Relaxed structures from a DFT study of interstitial Cr in As2Se3 (P21/c)

They can include metastable forms and reference structures, such as a clean host or a free molecule. Learned potentials proposed many of the starting structures, and made any amorphous part.

A periodic cell (As24CrSe36, charge +4, atomic moments summing to 2 μB), relaxed in r2SCAN+rVV10:
61
Lattice="0 9.9959 0 0.1042 0 12.0943 12.9675 0 0.0064" pbc="T T T"
As 8.125 6.795 0.128
As 12.498 6.772 0.106
As 3.738 6.859 0.176
Se 8.807 8.837 1.182
Se 0.232 8.827 1.291
Se 3.952 8.989 1.315
Se 2.007 2.063 1.438
Se 6.232 1.972 1.452
Se 10.585 1.981 1.459
Se 2.331 5.758 1.839
Se 6.474 6.025 1.801
Se 11 5.959 1.832
As 1.803 7.815 2.938
As 10.322 8.04 2.865
As 4.848 3.002 3.199
As 9.207 3.003 3.174
As 6.574 7.906 3.225
As 0.31 2.927 3.264
Se 12.884 0.757 4.223
Se 4.256 0.896 4.209
Se 8.62 0.92 4.227
Se 8.792 6.947 4.499
Se 4.828 7.069 4.634
Se 0.312 6.959 4.657
Se 10.921 3.745 4.773
Se 1.956 3.798 4.811
Se 6.414 3.818 4.846
As 2.676 1.751 5.85
As 11.386 1.676 5.921
As 7.086 1.795 5.916
As 1.728 8.243 6.204
As 10.246 8.265 6.209
As 6.043 8.392 6.317
Se 2.49 6.202 7.217
Se 10.875 6.169 7.203
Se 6.527 6.265 7.345
Se 4.088 2.993 7.449
Se 8.49 3.011 7.524
Se 12.805 2.961 7.484
Se 0.115 9.04 7.844
Se 4.442 9.227 7.918
Se 8.818 9.086 7.951
As 12.509 6.917 8.846
As 4.044 7.045 8.843
As 8.191 6.974 8.97
As 2.574 2.091 9.09
As 7.133 1.93 9.222
As 11.439 1.93 9.191
Se 2.118 4.164 10.214
Se 6.364 3.981 10.258
Se 10.985 4.012 10.278
Se 2.313 7.909 10.593
Se 11.176 7.96 10.621
Se 6.832 8.048 10.679
Se 4.161 1.13 10.777
Se 8.714 1.187 10.887
Se 13.019 1.165 11.021
As 9.336 3.232 11.942
As 0.633 3.31 11.941
As 4.893 3.159 11.986
Cr 2.246 -0.001 12.069

A periodic cell (As24CrSe36, charge +2, atomic moments summing to 3.3 μB), relaxed in r2SCAN+rVV10 with forces of up to 0.12 eV/Å left:
61
Lattice="0 9.9959 0 0.1042 0 12.0943 12.9675 0 0.0064" pbc="T T T"
As 12.482 6.809 0.147
As 3.833 6.678 0.211
As 8.093 6.746 0.163
Se 4.441 8.797 1.164
Se 8.715 8.806 1.201
Se 0.223 8.861 1.304
Se 1.986 2.126 1.426
Se 6.236 2.001 1.46
Se 10.581 2.016 1.462
Se 2.313 5.83 1.913
Se 6.536 5.913 1.864
Se 11.003 5.998 1.878
As 6.03 8.023 2.908
As 10.277 8.08 2.89
As 1.822 7.934 2.974
As 0.371 2.971 3.249
As 4.845 3.035 3.197
As 9.207 3.048 3.183
Se 12.892 0.814 4.213
Se 4.244 0.915 4.18
Se 8.619 0.939 4.192
Se 0.331 7.007 4.634
Se 4.609 7.019 4.604
Se 8.921 7.001 4.593
Se 1.98 3.787 4.849
Se 10.868 3.793 4.812
Se 6.411 3.81 4.863
As 2.699 1.734 5.869
As 11.385 1.72 5.917
As 7.085 1.765 5.896
As 10.318 8.225 6.206
As 1.734 8.252 6.23
As 6.01 8.271 6.19
Se 10.983 6.181 7.248
Se 2.453 6.205 7.258
Se 6.533 6.205 7.302
Se 4.102 2.974 7.47
Se 8.475 2.988 7.516
Se 12.789 2.971 7.504
Se 8.784 9.046 7.913
Se 0.191 9.069 7.922
Se 4.504 9.174 7.895
As 8.194 6.944 8.936
As 4.061 7.02 8.86
As 12.551 6.952 8.915
As 2.604 2.048 9.125
As 7.123 1.902 9.216
As 11.364 1.967 9.196
Se 6.387 3.977 10.235
Se 10.864 4.073 10.248
Se 2.117 4.151 10.191
Se 2.442 7.855 10.681
Se 6.819 7.982 10.652
Se 11.162 7.988 10.651
Se 4.208 1.133 10.797
Se 8.685 1.19 10.911
Se 12.956 1.196 10.946
As 0.6 3.31 11.898
As 4.908 3.181 11.972
As 9.304 3.249 11.952
Cr 2.264 0 12.09

A periodic cell (As24CrSe36), relaxed in r2SCAN+rVV10 with forces of up to 0.16 eV/Å left:
61
Lattice="0 9.9959 0 0.1042 0 12.0943 12.9675 0 0.0064" pbc="T T T"
As 12.41 6.742 0.098
As 8.027 6.799 0.117
As 4.082 6.004 0.201
Cr 2.675 7.773 0.807
Se 0.271 8.85 1.104
Se 8.668 8.824 1.189
Se 4.367 9.098 1.3
Se 1.894 1.98 1.487
Se 6.34 2.04 1.482
Se 10.576 2.067 1.474
Se 2.387 5.52 1.714
Se 6.308 6.023 1.798
Se 10.92 5.987 1.842
As 6.025 8.115 2.939
As 10.285 8.087 2.852
As 1.727 8.464 2.97
As 0.539 3.046 3.222
As 4.846 2.999 3.168
As 9.165 3.09 3.186
Se 4.29 0.891 4.221
Se 8.601 0.977 4.207
Se 12.845 0.961 4.248
Se 0.432 7.01 4.453
Se 4.545 7.094 4.563
Se 8.917 7.054 4.558
Se 6.373 3.843 4.846
Se 10.713 3.915 4.85
Se 2.14 3.814 4.873
As 2.751 1.748 5.912
As 7.056 1.808 5.909
As 11.359 1.878 5.932
As 1.687 8.213 6.182
As 10.357 8.235 6.18
As 5.939 8.258 6.227
Se 6.613 6.195 7.235
Se 10.935 6.176 7.237
Se 2.298 6.205 7.327
Se 4.15 2.941 7.526
Se 8.442 3.032 7.515
Se 12.811 3.044 7.529
Se 0.067 9.109 7.795
Se 4.441 9.092 7.939
Se 8.811 9.103 7.872
As 8.212 6.982 8.867
As 12.497 7.028 8.894
As 3.796 7.044 9.063
As 2.765 1.876 9.235
As 7.083 1.952 9.232
As 11.4 2.027 9.238
Se 6.404 4.033 10.229
Se 2.258 4.006 10.263
Se 10.814 4.139 10.251
Se 6.785 8 10.595
Se 11.073 7.984 10.631
Se 2.232 8.137 10.611
Se 4.35 0.992 10.837
Se 8.67 1.21 10.905
Se 12.938 1.219 10.9
As 4.933 3.049 11.923
As 9.287 3.274 11.946
As 0.675 3.264 11.961

A periodic cell (As24CrSe36, atomic moments summing to 2.2 μB), relaxed in r2SCAN+rVV10 with forces of up to 0.16 eV/Å left:
61
Lattice="0 9.9959 0 0.1042 0 12.0943 12.9675 0 0.0064" pbc="T T T"
Cr 2.159 9.995 0.004
As 12.446 6.623 0.123
As 3.848 6.641 0.223
As 8.053 6.725 0.16
Se 4.408 8.832 1.184
Se 8.752 8.77 1.197
Se 0.297 8.888 1.332
Se 2.059 2.165 1.39
Se 10.583 1.991 1.468
Se 6.26 2.1 1.456
Se 10.948 5.902 1.847
Se 2.344 5.847 1.927
Se 6.454 5.968 1.855
As 10.307 8.033 2.88
As 6.017 8.112 2.918
As 1.841 8.013 2.966
As 0.455 2.921 3.201
As 9.189 3.041 3.176
As 4.893 3.08 3.208
Se 12.892 0.79 4.195
Se 4.31 0.945 4.197
Se 8.597 0.923 4.207
Se 0.336 7.021 4.608
Se 4.629 7.047 4.609
Se 8.906 7 4.579
Se 2.002 3.776 4.842
Se 10.812 3.783 4.814
Se 6.47 3.859 4.878
As 2.732 1.736 5.877
As 11.383 1.712 5.893
As 7.083 1.791 5.91
As 10.321 8.199 6.195
As 1.696 8.258 6.223
As 6.011 8.277 6.215
Se 10.928 6.13 7.231
Se 2.434 6.224 7.263
Se 6.584 6.207 7.295
Se 12.767 2.943 7.495
Se 4.093 2.971 7.494
Se 8.492 2.986 7.534
Se 0.125 9.042 7.91
Se 8.804 9.058 7.898
Se 4.502 9.195 7.915
As 8.206 6.947 8.936
As 12.505 6.907 8.903
As 3.981 7.065 8.911
As 2.584 1.978 9.135
As 11.385 1.875 9.186
As 7.091 1.952 9.233
Se 2.085 4.146 10.176
Se 10.938 4.01 10.261
Se 6.45 4.086 10.261
Se 6.82 7.998 10.647
Se 2.368 7.828 10.713
Se 11.138 7.886 10.657
Se 4.125 1.1 10.77
Se 8.656 1.223 10.912
Se 12.99 1.153 10.928
As 0.58 3.349 11.878
As 9.339 3.266 11.963
As 4.957 3.364 11.988

A periodic cell (As24CrSe36, atomic moments summing to 3.4 μB), relaxed in r2SCAN+rVV10:
61
Lattice="0 9.9959 0 0.1042 0 12.0943 12.9675 0 0.0064" pbc="T T T"
Cr 2.16 0.001 0.001
As 12.504 6.673 0.132
As 3.785 6.595 0.201
As 8.071 6.733 0.156
Se 4.381 8.802 1.18
Se 8.768 8.774 1.19
Se 2.065 2.165 1.423
Se 0.284 8.87 1.357
Se 10.579 1.985 1.461
Se 6.243 2.106 1.454
Se 10.983 5.904 1.837
Se 2.293 5.823 1.889
Se 6.488 5.97 1.86
As 10.328 8.017 2.868
As 5.986 8.099 2.897
As 1.854 8.065 2.966
As 0.446 2.933 3.204
As 9.193 3.017 3.183
As 4.876 3.083 3.216
Se 12.894 0.794 4.187
Se 4.29 0.949 4.197
Se 8.587 0.927 4.228
Se 0.354 7.026 4.607
Se 4.61 7.048 4.606
Se 8.916 6.999 4.569
Se 1.998 3.778 4.844
Se 10.815 3.784 4.821
Se 6.458 3.858 4.884
As 2.718 1.735 5.884
As 11.39 1.719 5.904
As 7.059 1.799 5.925
As 10.341 8.19 6.182
As 1.713 8.254 6.219
As 6.004 8.272 6.204
Se 10.94 6.133 7.226
Se 2.438 6.213 7.261
Se 6.579 6.21 7.293
Se 12.786 2.942 7.503
Se 4.079 2.962 7.496
Se 8.48 2.988 7.542
Se 0.143 9.039 7.908
Se 8.811 9.056 7.88
Se 4.501 9.194 7.923
As 12.526 6.904 8.894
As 8.205 6.971 8.931
As 3.987 7.056 8.903
As 2.574 1.926 9.135
As 11.408 1.889 9.21
As 7.072 1.966 9.243
Se 10.909 4.019 10.249
Se 2.133 4.168 10.213
Se 6.415 4.079 10.275
Se 4.144 1.123 10.745
Se 2.364 7.828 10.682
Se 11.156 7.877 10.655
Se 6.82 8.005 10.653
Se 8.632 1.21 10.923
Se 13.018 1.187 10.93
As 0.642 3.398 11.902
As 4.896 3.314 11.981
As 9.328 3.253 11.954

A periodic cell (As24CrSe36, charge -2), relaxed in r2SCAN+rVV10 with forces of up to 0.12 eV/Å left:
61
Lattice="0 9.9959 0 0.1042 0 12.0943 12.9675 0 0.0064" pbc="T T T"
As 3.938 6.39 0.156
As 8.288 6.752 0.185
Cr 1.615 7.324 0.537
Se 4.503 8.558 1.104
Se 8.894 8.828 1.196
Se 0.144 9.1 1.234
Se 6.218 1.983 1.497
Se 1.929 2.059 1.502
Se 10.561 2.072 1.49
Se 2.431 5.552 1.767
Se 10.976 5.875 1.837
Se 6.857 5.891 1.96
As 6.104 8.007 2.833
As 1.659 8.367 2.82
As 10.452 7.972 2.855
As 4.83 3.041 3.205
As 0.512 3.076 3.21
As 9.153 3.109 3.195
Se 4.244 0.93 4.206
Se 8.575 0.97 4.2
Se 12.828 0.978 4.239
Se 0.314 7.024 4.441
Se 4.658 7.023 4.556
Se 8.89 7.068 4.58
Se 2.075 3.807 4.913
Se 6.375 3.822 4.903
Se 10.683 3.906 4.878
As 2.712 1.728 5.93
As 7.047 1.758 5.918
As 11.326 1.845 5.932
As 1.658 8.235 6.053
As 6.011 8.198 6.233
As 10.35 8.229 6.174
Se 11.017 6.218 7.244
Se 2.339 6.271 7.232
Se 6.589 6.178 7.348
Se 4.101 2.927 7.554
Se 8.419 2.968 7.555
Se 12.746 3.016 7.551
Se 13.025 9.192 7.664
Se 8.828 9.064 7.914
Se 4.456 9.159 7.894
As 8.272 6.955 8.936
As 12.654 7.135 8.878
As 3.678 7.199 9.078
As 11.349 1.939 9.238
As 2.693 1.854 9.258
As 7.024 1.922 9.27
Se 2.147 4.012 10.215
Se 10.709 4.055 10.203
Se 6.409 4.032 10.261
Se 2.006 8.348 10.427
Se 6.901 7.926 10.686
Se 11.253 7.948 10.657
Se 4.245 1.069 10.945
Se 12.873 1.177 10.928
Se 8.584 1.159 10.954
As 0.627 3.247 11.956
As 4.896 3.153 11.963
As 9.244 3.244 11.954
As 12.714 6.361 12.002

A periodic cell (As24CrSe36, charge -2, atomic moments summing to 2.3 μB), relaxed in r2SCAN+rVV10 with forces of up to 0.10 eV/Å left:
61
Lattice="0 9.9959 0 0.1042 0 12.0943 12.9675 0 0.0064" pbc="T T T"
As 12.377 6.749 0.075
As 8.017 6.766 0.141
As 3.816 6.609 0.174
Se 4.397 8.798 1.189
Se 8.66 8.795 1.252
Se 0.324 8.911 1.303
Se 2.164 2.071 1.405
Se 10.653 2.023 1.472
Se 6.245 2.079 1.479
Se 6.419 5.916 1.814
Se 10.962 5.937 1.827
Se 2.313 5.806 1.858
As 1.815 7.988 2.945
As 6.003 8.039 2.931
As 10.245 8.031 2.907
As 4.878 3.042 3.241
As 9.406 3.157 3.211
As 0.161 3.104 3.319
Se 4.234 0.913 4.217
Se 12.908 0.77 4.337
Se 8.863 0.961 4.333
Se 0.269 7.017 4.557
Se 4.603 6.986 4.615
Se 8.877 6.997 4.6
Se 11.157 3.919 4.652
Se 1.905 3.851 4.829
Se 6.502 3.779 4.874
As 2.619 1.766 5.841
As 7.203 1.717 5.91
As 11.458 1.437 6.073
As 6.011 8.239 6.189
As 10.386 8.241 6.205
As 1.538 8.344 6.181
Se 10.841 6.067 7.317
Se 6.602 6.178 7.292
Se 2.282 6.283 7.262
Se 4.08 2.989 7.412
Se 12.841 2.941 7.547
Se 8.542 2.964 7.549
Se 12.784 9.066 7.735
Se 4.473 9.182 7.838
Se 8.817 9.087 7.866
As 12.41 6.821 8.922
As 8.223 6.952 8.916
As 3.888 7.053 8.854
As 2.623 1.994 9.086
As 11.465 1.975 9.24
As 7.118 1.962 9.25
Se 2.244 4.136 10.225
Se 6.416 4.065 10.281
Se 10.91 4.096 10.302
Se 6.789 8.006 10.607
Se 11.067 7.955 10.62
Se 4.216 1.075 10.686
Se 2.345 7.837 10.662
Se 0.104 1.197 10.947
Se 8.667 1.209 10.929
As 0.791 3.3 11.999
As 4.874 3.252 11.986
As 9.356 3.262 11.985
Cr 2.365 9.991 12.072

A periodic cell (As24CrSe36, charge -2, atomic moments summing to 3.3 μB), relaxed in r2SCAN+rVV10 with forces of up to 0.12 eV/Å left:
61
Lattice="0 9.9959 0 0.1042 0 12.0943 12.9675 0 0.0064" pbc="T T T"
As 3.781 6.495 0.137
As 8.03 6.765 0.137
As 12.44 6.807 0.074
Se 4.344 8.787 1.211
Se 8.676 8.796 1.224
Se 0.288 8.877 1.289
Se 2.185 2.036 1.425
Se 10.637 1.998 1.464
Se 6.235 2.088 1.469
Se 2.293 5.762 1.812
Se 6.435 5.944 1.808
Se 10.996 5.957 1.823
As 1.842 8.02 2.922
As 10.249 8.012 2.901
As 5.945 8.065 2.888
As 4.899 3.054 3.223
As 9.385 3.125 3.2
As 0.126 3.072 3.348
Se 4.236 0.952 4.214
Se 12.85 0.798 4.325
Se 8.867 0.958 4.363
Se 0.282 7.026 4.549
Se 11.124 3.949 4.631
Se 4.582 6.975 4.594
Se 8.882 6.987 4.595
Se 1.895 3.849 4.845
Se 6.534 3.795 4.87
As 7.187 1.747 5.92
As 2.637 1.796 5.86
As 11.41 1.461 6.104
As 6.01 8.202 6.161
As 10.39 8.235 6.209
As 1.546 8.333 6.174
Se 2.277 6.286 7.244
Se 10.839 6.058 7.331
Se 6.627 6.164 7.275
Se 4.087 2.968 7.44
Se 8.53 2.971 7.569
Se 12.825 2.961 7.55
Se 12.781 9.057 7.719
Se 4.502 9.163 7.848
Se 8.82 9.084 7.87
As 3.887 7.061 8.85
As 12.419 6.815 8.91
As 8.232 6.958 8.91
As 2.631 1.885 9.101
As 7.07 2.011 9.269
As 11.482 2.019 9.274
Se 2.392 4.123 10.297
Se 6.411 4.102 10.323
Se 10.889 4.125 10.328
Se 4.207 0.999 10.637
Se 2.33 7.807 10.641
Se 6.791 8.003 10.61
Se 11.101 7.977 10.626
Se 8.629 1.224 10.928
Se 0.156 1.263 10.953
As 0.887 3.349 12.022
As 4.802 3.28 11.98
As 9.336 3.251 12.001
Cr 2.364 9.967 12.067

A periodic cell (As24CrSe36, charge -4, atomic moments summing to 2 μB), relaxed in r2SCAN+rVV10 with forces of up to 0.16 eV/Å left:
61
Lattice="0 9.9959 0 0.1042 0 12.0943 12.9675 0 0.0064" pbc="T T T"
As 4.007 6.75 0.047
As 4.946 3.141 0.092
As 8.109 6.797 0.103
As 12.354 6.931 0.164
Cr 2.52 3.576 0.815
Se 4.55 8.826 1.131
Se 8.729 8.849 1.19
Se 12.837 8.996 1.274
Se 10.534 2.163 1.357
Se 2.357 1.353 1.729
Se 6.273 1.878 1.685
Se 2.763 5.733 1.822
Se 6.607 5.892 1.826
Se 10.837 5.924 1.827
As 0.95 2.939 2.743
As 6.014 8.006 2.854
As 10.274 8.014 2.892
As 1.471 8.19 2.851
As 9.29 3.084 3.224
As 4.69 2.712 3.29
Se 8.673 0.939 4.167
Se 0.185 6.945 4.477
Se 4.559 7.003 4.538
Se 4.299 0.669 4.624
Se 8.86 6.987 4.598
Se 0.151 0.534 4.681
Se 11.075 3.704 4.714
Se 2.154 3.713 4.752
Se 6.312 3.748 4.842
As 7.169 1.788 5.901
As 2.582 1.711 5.999
As 11.493 1.656 5.979
As 1.369 8.378 6.05
As 5.919 8.298 6.147
As 10.297 8.26 6.187
Se 2.108 6.2 7.193
Se 6.518 6.207 7.193
Se 10.943 6.157 7.213
Se 8.659 3.072 7.327
Se 4.104 3.046 7.529
Se 12.773 2.995 7.624
Se 4.357 9.053 7.85
Se 8.762 9.078 7.808
Se 12.933 9.106 7.96
As 3.716 6.897 8.801
As 8.125 6.782 8.861
As 12.496 6.938 8.901
As 7.068 2.415 9.091
As 2.885 1.99 9.3
As 11.322 2.018 9.305
Se 6.766 4.56 10.042
Se 10.53 4.161 10.1
Se 2.451 4.168 10.383
Se 6.842 7.993 10.566
Se 11.036 7.999 10.598
Se 2.483 7.904 10.673
Se 4.597 1.197 10.775
Se 8.449 1.314 10.831
Se 12.966 1.511 11.038
As 0.457 3.738 11.739
As 9.101 3.342 11.886

A periodic cell (As24CrSe36, charge -3, atomic moments summing to 1.4 μB), relaxed in r2SCAN+rVV10 with forces of up to 0.13 eV/Å left:
61
Lattice="0 9.9959 0 0.1042 0 12.0943 12.9675 0 0.0064" pbc="T T T"
As 3.937 6.768 0.033
As 4.869 3.083 0.058
As 8.108 6.789 0.11
As 12.38 6.882 0.166
Cr 2.441 3.554 0.827
Se 4.508 8.827 1.143
Se 8.73 8.843 1.187
Se 12.889 8.956 1.246
Se 10.562 2.144 1.371
Se 2.268 1.364 1.71
Se 6.25 1.863 1.671
Se 2.604 5.781 1.743
Se 6.588 5.909 1.824
Se 10.853 5.929 1.835
As 0.867 2.95 2.755
As 6.001 8.021 2.848
As 10.282 8.024 2.887
As 1.495 8.26 2.905
As 9.298 3.077 3.219
As 4.785 2.823 3.331
Se 8.704 0.929 4.179
Se 4.287 0.759 4.494
Se 0.2 6.969 4.491
Se 4.566 7.004 4.543
Se 8.878 6.998 4.596
Se 0.144 0.554 4.697
Se 11.049 3.73 4.724
Se 2.103 3.757 4.743
Se 6.392 3.751 4.885
As 2.552 1.747 5.943
As 7.207 1.754 5.922
As 11.492 1.685 5.972
As 1.433 8.332 6.101
As 5.945 8.27 6.146
As 10.295 8.229 6.211
Se 10.954 6.137 7.225
Se 2.169 6.203 7.173
Se 6.531 6.191 7.195
Se 8.657 3.042 7.379
Se 4.114 3.053 7.502
Se 12.772 3.007 7.634
Se 4.377 9.088 7.82
Se 8.764 9.065 7.856
Se 12.969 9.06 7.961
As 3.77 6.937 8.791
As 8.131 6.816 8.868
As 12.495 6.909 8.922
As 7.051 2.372 9.123
As 2.876 2.02 9.267
As 11.338 1.995 9.302
Se 10.531 4.122 10.125
Se 6.728 4.498 10.097
Se 2.492 4.179 10.347
Se 2.48 7.941 10.614
Se 6.831 7.989 10.577
Se 11.07 7.986 10.614
Se 4.566 1.161 10.778
Se 8.454 1.29 10.85
Se 12.996 1.498 11.027
As 0.465 3.735 11.671
As 9.11 3.31 11.92

A periodic cell (As24CrSe36, charge -3, atomic moments summing to 2.5 μB), relaxed in r2SCAN+rVV10 with forces of up to 0.13 eV/Å left:
61
Lattice="0 9.9959 0 0.1042 0 12.0943 12.9675 0 0.0064" pbc="T T T"
As 3.74 6.207 0.13
As 8.258 6.718 0.182
Cr 1.614 7.57 0.535
Se 4.348 8.396 1.012
Se 8.872 8.794 1.196
Se 12.886 9.216 1.312
Se 6.251 1.899 1.52
Se 2.033 2.003 1.528
Se 10.623 2.047 1.5
Se 2.192 5.526 1.769
Se 11.075 5.887 1.814
Se 6.804 5.835 1.932
As 5.981 7.937 2.78
As 10.484 8.026 2.845
As 1.517 8.552 2.861
As 4.866 2.993 3.215
As 0.588 3.051 3.207
As 9.242 3.126 3.2
Se 4.247 0.906 4.247
Se 8.691 0.953 4.274
Se 12.92 0.959 4.379
Se 0.317 7.064 4.437
Se 4.581 7.002 4.545
Se 8.922 7.038 4.535
Se 10.794 3.953 4.798
Se 2.145 3.826 4.891
Se 6.424 3.781 4.895
As 7.113 1.725 5.93
As 2.712 1.753 5.963
As 11.404 1.87 5.983
As 10.361 8.237 6.134
As 1.591 8.315 6.083
As 5.983 8.188 6.191
Se 6.574 6.165 7.311
Se 10.962 6.169 7.252
Se 2.285 6.308 7.25
Se 4.132 2.951 7.571
Se 8.454 2.974 7.565
Se 12.822 3.086 7.574
Se 12.897 9.206 7.623
Se 4.485 9.179 7.843
Se 8.817 9.04 7.868
As 8.262 6.92 8.898
As 12.56 7.037 8.857
As 3.614 7.252 9.07
As 11.435 1.981 9.236
As 2.72 1.873 9.272
As 7.066 1.926 9.278
Se 10.728 4.079 10.219
Se 2.211 4.027 10.257
Se 6.455 4.022 10.297
Se 2.029 8.54 10.341
Se 11.19 7.903 10.65
Se 6.878 7.859 10.675
Se 4.282 1.056 10.942
Se 8.628 1.136 10.943
Se 12.922 1.211 10.929
As 4.946 3.11 11.998
As 9.3 3.208 11.972
As 0.737 3.271 12.04
As 12.604 6.364 11.961

A periodic cell (As24CrSe36, charge -1, atomic moments summing to 2.6 μB), relaxed in r2SCAN+rVV10 with forces of up to 0.10 eV/Å left:
61
Lattice="0 9.9959 0 0.1042 0 12.0943 12.9675 0 0.0064" pbc="T T T"
As 7.969 6.784 0.11
As 4.176 5.93 0.203
As 12.464 6.751 0.16
Cr 2.576 7.708 0.831
Se 8.649 8.798 1.186
Se 0.236 8.871 1.17
Se 4.492 9.202 1.228
Se 1.914 1.856 1.505
Se 6.388 2.127 1.496
Se 10.576 2.058 1.481
Se 2.373 5.368 1.596
Se 6.216 6.026 1.77
Se 10.921 5.941 1.859
As 10.27 8.048 2.834
As 5.856 8.247 2.853
As 1.747 8.513 3.035
As 0.557 2.986 3.206
As 4.875 3.035 3.169
As 9.184 3.1 3.2
Se 4.294 0.942 4.244
Se 8.603 0.993 4.226
Se 12.851 0.938 4.305
Se 0.411 7.052 4.461
Se 4.467 7.127 4.546
Se 8.899 7.05 4.556
Se 6.404 3.887 4.845
Se 2.112 3.82 4.859
Se 10.737 3.935 4.852
As 2.786 1.788 5.937
As 7.049 1.841 5.914
As 11.36 1.904 5.956
As 1.662 8.24 6.178
As 10.357 8.222 6.183
As 5.914 8.255 6.171
Se 6.624 6.207 7.212
Se 2.267 6.197 7.266
Se 10.941 6.182 7.262
Se 8.442 3.04 7.536
Se 12.819 3.064 7.548
Se 4.163 2.978 7.558
Se 12.993 9.126 7.798
Se 4.446 9.065 7.901
Se 8.809 9.11 7.869
As 8.197 6.995 8.866
As 12.557 7.04 8.912
As 3.756 7.01 9.022
As 2.765 1.851 9.231
As 7.085 1.933 9.238
As 11.439 2.034 9.272
Se 6.384 4.011 10.234
Se 2.3 3.984 10.282
Se 10.833 4.142 10.279
Se 2.22 8.118 10.473
Se 6.754 8.011 10.586
Se 11.132 7.963 10.671
Se 4.339 0.938 10.811
Se 8.678 1.216 10.916
Se 12.975 1.207 10.916
As 4.913 3.024 11.92
As 0.754 3.245 12.011
As 9.293 3.282 11.96

A periodic cell (As24CrSe36, charge +1, atomic moments summing to 2.8 μB), relaxed in r2SCAN+rVV10:
61
Lattice="0 9.9959 0 0.1042 0 12.0943 12.9675 0 0.0064" pbc="T T T"
Cr 2.159 0 0.017
As 12.491 6.729 0.124
As 3.808 6.63 0.201
As 8.079 6.74 0.163
Se 4.399 8.782 1.171
Se 8.74 8.792 1.194
Se 0.268 8.868 1.34
Se 2.032 2.15 1.416
Se 10.586 2.002 1.462
Se 6.252 2.056 1.459
Se 2.315 5.836 1.909
Se 6.505 5.948 1.867
Se 10.999 5.961 1.851
As 6.013 8.065 2.914
As 10.299 8.057 2.879
As 1.842 8.002 2.976
As 0.42 2.942 3.217
As 9.205 3.031 3.185
As 4.864 3.058 3.204
Se 12.9 0.795 4.189
Se 4.279 0.93 4.19
Se 8.607 0.925 4.205
Se 0.337 7.03 4.623
Se 4.609 7.039 4.61
Se 8.917 7.002 4.578
Se 1.995 3.779 4.842
Se 10.845 3.79 4.817
Se 6.435 3.831 4.873
As 2.71 1.73 5.871
As 11.396 1.716 5.898
As 7.081 1.781 5.909
As 10.322 8.208 6.195
As 1.719 8.262 6.229
As 6.002 8.276 6.208
Se 10.96 6.158 7.235
Se 2.441 6.216 7.261
Se 6.551 6.209 7.299
Se 4.09 2.965 7.477
Se 8.478 2.985 7.534
Se 12.793 2.951 7.496
Se 0.154 9.054 7.916
Se 8.792 9.054 7.9
Se 4.494 9.195 7.918
As 12.531 6.926 8.908
As 4.011 7.05 8.89
As 8.196 6.957 8.932
As 2.583 1.999 9.126
As 7.103 1.919 9.231
As 11.393 1.912 9.189
Se 10.901 4.029 10.241
Se 2.103 4.163 10.193
Se 6.394 4.013 10.253
Se 2.395 7.856 10.691
Se 11.143 7.922 10.652
Se 6.818 7.99 10.653
Se 4.157 1.131 10.776
Se 8.668 1.2 10.917
Se 13.006 1.198 10.941
As 0.608 3.368 11.9
As 4.906 3.241 11.984
As 9.325 3.252 11.952

A periodic cell (As24CrSe36, charge +1, atomic moments summing to 4 μB), relaxed in r2SCAN+rVV10:
61
Lattice="0 9.9959 0 0.1042 0 12.0943 12.9675 0 0.0064" pbc="T T T"
Cr 2.162 9.995 0.001
As 3.808 6.665 0.173
As 8.095 6.738 0.152
As 12.451 6.759 0.154
Se 4.41 8.78 1.157
Se 8.733 8.796 1.191
Se 0.171 8.816 1.276
Se 6.236 2.015 1.464
Se 10.588 2.025 1.471
Se 1.983 2.166 1.47
Se 2.288 5.874 1.898
Se 6.56 5.909 1.867
Se 10.947 5.936 1.888
As 6.015 8.021 2.897
As 10.283 8.037 2.884
As 1.755 7.978 2.955
As 4.854 3.049 3.197
As 9.177 3.04 3.183
As 0.419 3.063 3.249
Se 4.247 0.925 4.172
Se 8.591 0.924 4.189
Se 12.904 0.899 4.189
Se 0.295 7.005 4.63
Se 4.614 7.017 4.606
Se 8.903 7.009 4.601
Se 2.028 3.816 4.877
Se 6.429 3.812 4.868
Se 10.754 3.801 4.861
As 11.381 1.731 5.91
As 2.722 1.756 5.878
As 7.077 1.758 5.908
As 1.71 8.232 6.227
As 10.316 8.228 6.205
As 6.016 8.258 6.201
Se 2.405 6.172 7.229
Se 10.968 6.173 7.242
Se 6.638 6.185 7.25
Se 4.137 2.985 7.472
Se 8.491 2.978 7.508
Se 12.783 2.97 7.507
Se 0.184 9.062 7.932
Se 4.493 9.092 7.921
Se 8.805 9.067 7.923
As 4.015 6.927 8.854
As 8.219 6.948 8.925
As 12.541 6.939 8.913
As 2.677 2.012 9.148
As 7.115 1.952 9.23
As 11.379 1.966 9.212
Se 2.141 4.114 10.206
Se 6.454 4.056 10.221
Se 10.84 4.078 10.243
Se 2.45 7.827 10.634
Se 6.809 7.963 10.639
Se 11.164 7.976 10.649
Se 4.26 1.175 10.827
Se 8.665 1.188 10.92
Se 12.99 1.21 10.953
As 0.62 3.326 11.932
As 4.951 3.231 11.955
As 9.303 3.247 11.955
